crystal; space group; case; method; remark; result; experiment
SrHOI; Pnma; (010) surface, 10.5 Å film; HSE06; -; calculated smallest direct gap 4.346 eV; -
orthorhombic LuGaO3; -; (100) face, slab thickness = 5.5 Å; HSE06; -; calculated smallest direct gap 3.984 eV; -
monoclinic W2S3Te; No. 12; 2D sheet, 3L; HSE06+D3(BJ); -; "calculated smallest direct gap 1.858 eV; hole mass (harmonic mean over directions) 0.663 m_e"; -
Cs2AgCl; Cmcm; (001) surface, 9.8 Å film; HSE06; -; calculated smallest direct gap 0.444 eV; -
orthorhombic Ca2MgO3; No. 71; -; evGW0@r2SCAN; -; calculated smallest direct gap 6.502 eV; -
tetragonal Sr2CuGaO3S; No. 129; -; r2SCAN+D4; -; calculated smallest direct gap 1.193 eV; band gap 2.43 eV (powder, diffuse reflectance)
Cd3Zn2S2Se3; R3m; -; r2SCAN+D3(BJ); -; calculated smallest direct gap 1.103 eV; -
monoclinic In2ZrCl6; No. 12; -; SOGGA; -; calculated smallest direct gap 2.728 eV; -
rhombohedral ZrBrCl; No. 160; -; HSE06+D3(BJ); -; "calculated smallest direct gap 1.994 eV; hole mass (harmonic mean over directions) 0.598 m_e"; -
trigonal NaLi2LaP2; No. 164; (11-20) face, slab thickness = 4.3 Å; HSE06; -; calculated smallest direct gap 1.969 eV; -
orthorhombic copper silver sulfide; No. 62; (100) face, slab thickness = 7.9 Å; sX-LDA; -; calculated smallest direct gap 0.747 eV; bulk AgCuS (room-temperature orthorhombic (beta), Cmc21): band gap 0.9 eV (optical diffuse reflectance)
rhombohedral AgBr3; No. 166; -; HSE06; -; calculated smallest direct gap 1.246 eV; -
FrTl2Cl3; I4/mmm; (100) surface, 7.0 Å film; r2SCAN; -; calculated smallest direct gap 3.131 eV; -
ZrSnS2Se2; Pmn21; sheet, 2 layers; HISS; -; calculated smallest direct gap 1.686 eV; -
Ag2TeI6; P-31m; sheet, 1 layer; HISS+SOC; -; calculated smallest direct gap 2.248 eV; -
Rb2KRhCl6; P-3m1; (10-10) surface, 12.1 Å film; HSE06; -; calculated smallest direct gap 3.680 eV; -
tetragonal hafnium(IV) oxide; No. 137; (101) face, slab thickness = 11.7 Å; HSE06; -; calculated smallest direct gap 6.068 eV; bulk HfO2 (phase not stated): smallest direct gap 5.9 eV
monoclinic Be2ZnTe3; No. 9; (010) face, slab thickness = 12.2 Å; PBEsol; -; calculated smallest direct gap 2.067 eV; -
tetragonal YScN2; No. 141; -; r2SCAN+D3(BJ)-ATM; -; calculated smallest direct gap 0.450 eV; -
cubic HfNiGe; No. 216; (110) face, slab thickness = 12.3 Å; HSE06; -; calculated smallest direct gap 0.639 eV; -
orthorhombic GeSiO4; No. 65; (010) face, slab thickness = 15.3 Å; HSE06; -; calculated smallest direct gap 4.440 eV; -
KLiMgO2; C2/m; -; HISS; -; calculated smallest direct gap 6.093 eV; -
In4P2AsSb; P3m1; (11-20) surface, 8.6 Å film; HSE06; -; calculated smallest direct gap 1.690 eV; -
trigonal dilithium hexafluorozirconate; -; (10-11) face, slab thickness = 12.6 Å; PBEsol; -; calculated smallest direct gap 6.454 eV; -
triclinic CsGaCl3; No. 2; (010) face, slab thickness = 19.9 Å; HSE06; -; calculated smallest direct gap 5.025 eV; -
monoclinic Ge9C; No. 8; (010) face, slab thickness = 3.9 Å; HSE06; doubtful; calculated smallest direct gap 0.448 eV; -
orthorhombic MgSnO2; No. 25; 2D sheet, 1-layer; HSE06; -; calculated smallest direct gap 3.234 eV; -
monoclinic Sn2Te5; No. 12; (010) face, slab thickness = 8.6 Å; WC; -; calculated smallest direct gap 0.697 eV; -
trigonal AlSnO3; No. 162; -; HSE06; -; calculated smallest direct gap 3.536 eV; -
orthorhombic AlSiP3; No. 62; (001) face, slab thickness = 6.1 Å; r2SCAN+D3(BJ); -; calculated smallest direct gap 1.718 eV; -
trigonal Hf2CN4; No. 164; (11-20) face, slab thickness = 7.0 Å; optB88-vdW; -; calculated smallest direct gap 2.051 eV; -
trigonal Ba2SrS3; No. 164; (10-10) face, slab thickness = 11.4 Å; r2SCAN; -; calculated smallest direct gap 1.808 eV; -